Computed values

WC run on CuAl2-type CrSb2 [I4/mcm], spins alternating (100) planes finished: electronic density of states near the Fermi level (within about 0.4 eV) = 0.839 states/eV per atom, largest local magnetic moment (spin contribution) = 1.803 Bohr magnetons; vs expt.: CrSb2 (orthorhombic marcasite, Pnnm): ordered moment = 1.9 μB (for Cr, neutron diffraction)
LAK run on W₃ReO₁₂ [P4/mmm, #123] (remark: doubtful) finished: electronic density of states near the Fermi level (within about 0.4 eV) = 0.121 states/eV per atom
r2SCAN+D4 run on Rb5Ag3 [P3m1] finished: electronic density of states near the Fermi level (within about 0.2 eV) = 0.490 states/eV per atom
DFT (PBEsol) run on NaSbO₃ [P4/mbm, #127] finished: volume per atom = 12 Å³/atom; vs expt.: NaSbO3 (R-3): volume = 12.92 Å³/atom (diffraction)
PBE+D3(BJ) run on ordered WS₁.₂₅Se₀.₇₅ [Cm, #8], Cm order with 45% unlike pairs finished: volume per atom = 18 Å³/atom
PBE+D3(BJ) run on NbSSe [P6̄m2, #187], +1.5% biaxial strain in the (0001) plane, other dimensions held (remark: doubtful) finished: electronic density of states near the Fermi level (within about 0.4 eV) = 0.702 states/eV per atom
DFT (PBE) run on ordered AlSe₀.₅S₀.₅, atomically thin sheet finished: electron effective mass = 0.53 m_e
DFT (PBEsol) run on C15 ZrV₂ [Fd3̄m, #227], -1% biaxial strain in the (110) plane finished: volume per atom = 16 Å³/atom; vs expt.: unstrained ZrV2 (Fd-3m): volume = 17.01 Å³/atom (diffraction)
TPSS run on YSc₆N₇ [C2/m, #12], +1% biaxial strain in the (010) plane finished: volume per atom = 12 Å³/atom
DFT (PBEsol) run on ordered YTe₀.₅Se₀.₅ [R3̄m, #166] (remark: doubtful) finished: average Fermi velocity = 4.721 10⁵ m/s
rev-vdW-DF2 run on K2AgF4 [C2/m] (remark: doubtful: it includes the strain energy of another functional's geometry) finished: energy per atom referenced to the Cmmm structure = -77.35 meV per atom
LAK run on L21 MnCo₂Si finished: net spin moment = 1.3 Bohr magnetons per atom; vs expt.: saturation moment per atom = 1.268 μB (L2_1 full Heusler, 4 K, neutron diffraction)
DFT-LDA run on rock-salt YN [Fm3̄m, #225], -4.5% uniaxial strain along [110] finished: volume per atom = 14 Å³/atom; vs expt.: unstrained YN (Fm-3m): volume = 14.50 Å³/atom (diffraction)
r2SCAN+rVV10 run on TiGe₃O₈ [C2/m, #12], +1% biaxial strain in the (010) plane finished: electron effective mass = 1.32 m_e
GFN1-xTB (tight binding) run on ordered WSe₁.₇₅Te₀.₂₅ [Cm, #8] finished: lowest optical phonon frequency at Γ (imaginary shown as negative) = 30.98 cm-1
DFT (PBE) run on ScMn5Sn2C2 [I4/mmm], -0.75% biaxial strain in the (110) plane finished: cell parameter a = 5.766 Å, unit-cell edge length c = 8.511 Å, mass per unit volume = 6.821 g cm⁻³, average nearest-neighbor distance = 2.223 Å, minimum first-shell distance around Mn = 2.023 Å, longest Mn–neighbour distance in the first coordination sphere = 2.059 Å
GFN1-xTB (tight binding) run on paraguanajuatite (Bi₂Se₃), +3% biaxial strain in the (0001) plane, other dimensions held (remark: without LO-TO splitting) finished: highest phonon wavenumber at q = 0 (without LO–TO splitting) = 202 cm-1; vs expt.: unstrained Bi2Se3 (rhombohedral alpha, R-3m): highest zone-centre phonon = 172 cm⁻¹ (single crystal, Raman spectroscopy)
AM05 run on Mn₃Ge [P6₃/mmc, #194] (remark: doubtful: it includes the strain energy of another functional's geometry) finished: formation energy from the elements = 0.0 eV per atom
DFT (PBEsol) run on In3GaAsSb3 [Cm], +0.75% uniaxial strain along [100] finished: volume per atom = 32 Å³/atom
PET-OMat-S (machine-learned potential) run on FeSe, atomically thin sheet, +1.6% biaxial strain in its plane finished: energy relative to the unstrained structure = 3.281 meV per atom, mean normal membrane stress (tension positive) = 0.906 N/m
PET-OMAD-S (machine-learned potential) run on In2Ga5AlP8 [P3m1] finished: volume per atom = 21 Å³/atom
DFT (r2SCAN) run on CaMn₂Sb₂ [P3̄m1, #164], at 4 GPa finished: volume per atom = 25 Å³/atom
rVV10 run on ordered Sb₂Se₀.₅Te₂.₅ [Cm, #8] finished: formation energy from the elements = -0.1 eV per atom
PET-MAD-S 1.6 (machine-learned potential) run on Pb2ZnSn2Te5 [P4mm] finished: lowest optical phonon frequency at Γ (imaginary shown as negative) = -70.37 cm-1